Simulation summary

| formula | space group | system | expt. | theory | remark | result |
|---|---|---|---|---|---|---|
| NbTa3 | P4/mmm | - | - | LDA | - | minimum optical phonon frequency ω_min at the Γ point (imaginary modes negative) 103.2 1/cm |
| TiSc2N | No. 71 | - | - | PET-OMAD-S (machine-learned potential) | - | enthalpy of formation -1.04 eV/atom |
| BaMgYWO6 | Cm | - | - | r2SCAN | - | minimum optical phonon frequency ω_min at the Γ point (imaginary modes negative) 122.2 1/cm |
| In5CoLu | No. 123 | - | - | MACE-MPA-0 (machine-learned potential) | - | elastic modulus C44 30.03 GPa; Poisson's ratio from the Hill-averaged bulk and shear moduli 0.301; v_L (polycrystal) 3.629 km/s; shear sound speed (polycrystalline) 1.936 km/s; Θ_D (elastic) 228.7 K |
| Ga5In3Se5S3 | No. 156 | at p = 2 GPa | - | rVV10 | - | calculated minimum direct band gap 0.348 eV |
| V3Se2 | No. 139 | in the unit cell of Nb3Se2 | - | rVV10 | without LO-TO splitting | highest-frequency Γ mode without LO–TO splitting 344 1/cm |
| molybdenum diphosphide (MoP2) | No. 12 | (001)-plane biaxial strain: -3% | unstrained MoP2 (orthorhombic Cmc21): band gap = 0 eV (metallic, no gap) | AM05 | - | calculated band gap 0.00 eV |
| fluorite-type purple plague | - | (001) biaxial strain, ε_∥ = +2.4%, ε_⊥ = 0 | - | MN12-SX | - | DOS near E_F (about ±0.2 eV) 0.280 states/eV per atom; mean carrier speed at the Fermi energy 11.95 10⁵ m/s |